DFT results

Formula, Symmetry, System, Method, Remark, Result, experimental value
MoW3Se2Te6, P3m1, -, hybrid DFT (HSE06), doubtful: it includes the strain energy of another functional's geometry, ΔHf -0.27 eV atom⁻¹, -
Mn2Pt3, I4/mmm, -, DFT (r2SCAN), not the ground state, ΔHf -0.57 eV atom⁻¹, -
Zr3GeO8, P-43m, -, hybrid DFT (HSE06), -, calculated Eg^dir 5.763 eV, -
Mo2Ta, Fd-3m, -, SOGGA, -, calculated energy band gap 0.00 eV, -
Cu2GeS2Te, Imm2, "+2% strain along [010], no Poisson relaxation", DFT-PBEsol, without LO-TO splitting, highest phonon wavenumber at q = 0 (without LO–TO splitting) 345 1/cm, -
indium bismuthide, P4/nmm, -, DFT (r2SCAN), doubtful: it relaxed to a cell whose proportions differ from the given one's by over 8%, volume per atom 31.5 A^3/atom, volume = 29.88 Å³/atom (diffraction)
PtSe, R3m, -, hybrid DFT (HSE06), without LO-TO splitting, highest phonon wavenumber at q = 0 (without LO–TO splitting) 242 1/cm, -
Sr2SiF8, C2/m, under uniaxial strain of +3% in the [001] direction, DFT (r2SCAN), -, minimum optical phonon frequency ω_min at the Γ point (imaginary modes negative) 75.49 1/cm, -